DFT results

* HfMoN2 (No. 187), (11-20)-oriented surface, slab thickness = 5.9 Å: GGA-PBEsol DOS near E_F (about ±0.2 eV) 0.898 states/eV per atom
* Ga4AlN3P2 (No. 160): DFT-LDA (remark: doubtful: it includes the strain energy of another functional's geometry) formation energy -0.57 eV per atom
* Fe4Co (No. 87), (1 1 0)-oriented surface, slab thickness = 4.4 Å: GGA-PBEsol surface energy σ 3.01 J m-2
* ZrTiO4 (No. 13): GGA-PBEsol lattice parameter a 5.473 Å, lattice constant b 5.490 Å, unit cell dimension c 5.755 Å
* Co3Au (No. 221), Au_Co^{×} center, simulation box of 32 atoms: GGA-PBEsol DOS near E_F (about ±0.4 eV) 1.072 states/eV per atom, spin polarisation in the vicinity of the Fermi level -74.89 %, M_tot per cell 40.31 μ_B, largest on-site spin moment 1.810 μ_B
* Sb4SeSTe4, 2D sheet: GGA-PBE (remark: doubtful: it includes the strain energy of another functional's geometry) alloy formation energy referenced to the corresponding Sb2SeTe2 and Sb2STe2 sheets -0.653 meV atom⁻¹
* CoNi2Si6 (Immm), (001) surface, 5.7 Å film: DFT-LDA DOS near E_F (about ±0.2 eV) 0.553 states/eV per atom
* NaInO2 (No. 166): HSE06@PBE calculated maximum bandgap in the neighbourhood of the Fermi energy 3.489 eV, calculated E_gap (HOMO-LUMO) 3.489 eV [measured: optical gap = 3.85 eV (from a Tauc plot, at an unstated temperature, by diffuse reflectance, on a powder)]
* Pb6Zn2Se3Te5 (No. 38): HSE calculated energy gap 0.27 eV
* Sb2SSeTe (No. 11): GGA-PBEsol minimum optical phonon frequency ω_min at the Γ point (imaginary modes negative) 49.14 cm⁻¹
* Na3YIn2S6 (C2/m): r²SCAN (remark: doubtful) hole effective mass (harmonic mean over directions) 1.459 mₑ
* Au (Fm-3m), (001) surface, 10.3 Å film: r²SCAN average nearest-neighbor distance 2.910 Å, slab thickness between the outermost nuclei 8.221 Å, minimum interatomic distance 2.905 Å
* ZrCuSiAs (No. 129): GGA-PBEsol formation energy -0.69 eV per atom
* thortveitite-type Cd2As2O7 (C2/m), (110) surface, 16.7 Å film: PBE+D3 valence band maximum below the vacuum level 7.16 eV
* SnGeSi (P3m1), neutral Si-on-Sn antisite (next to 1 Ge and 3 Si), 24-atom cell, from the pure elements: optB88-vdW (remark: doubtful: it includes the strain energy of another functional's geometry) defect formation enthalpy ΔH_f -0.22 eV
* CuPt-ordered InAlP2, V_In^{×} center, simulation box of 28 atoms: GGA-PBE (remark: doubtful: the moment doesn't fit the electron count, so bands are partly filled on this k-mesh) M_tot per cell 1.193 μ_B, largest on-site spin moment 0.286 μ_B
* Hf2Zr3S10 (No. 12), 2D sheet, 2 ML: vdW-DF-cx calculated energy gap 1.08 eV
* chalcopyrite BeSnAs2 (I-42d), (110) surface, 7.9 Å film: RPBE (remark: doubtful: it includes the strain energy of another functional's geometry) surface energy σ 0.68 J m-2
* SiSn (No. 187): GGA-PBE formation energy 0.14 eV per atom
* Mn2V2O7 (No. 12): DFT-LDA VRH shear modulus G 47.46 GPa, VRH Young's modulus 128.1 GPa, largest on-site spin moment 3.518 μ_B, Poisson's ratio ν_H in the Hill approximation 0.349, polycrystalline longitudinal sound velocity 6.951 km s⁻¹, S-wave velocity of the polycrystalline material 3.346 km s⁻¹ [measured: Mn2V2O7 (alpha, triclinic, P-1): ordered moment = 5.19 μB (single crystal, for Mn, 4 K, single-crystal neutron diffraction refinement)]
* wurtzite AlSb (No. 186), (11-20)-oriented surface, slab thickness = 13.1 Å: WC CBM depth below vacuum 3.73 eV [measured: AlSb (zincblende, F-43m): electron affinity = 3.65 eV]
* SnS (No. 62): MACE-MPA-0 (machine-learned potential) cell volume per atom 26.1 Å3/atom [measured: volume = 24.54 Å³/atom (diffraction)]
* AuPt, (110) film, about 8 Å thick, with Li for the outermost Au: DFT-LDA E_vac − E_F 4.29 eV
* HfZrN2 (No. 164), V_N^{×} center (next to 6 Hf), simulation box of 32 atoms: GGA-PBEsol average outward breathing displacement of the defect's nearest neighbours 0.035 Å, max. displacement of host atoms 0.069 Å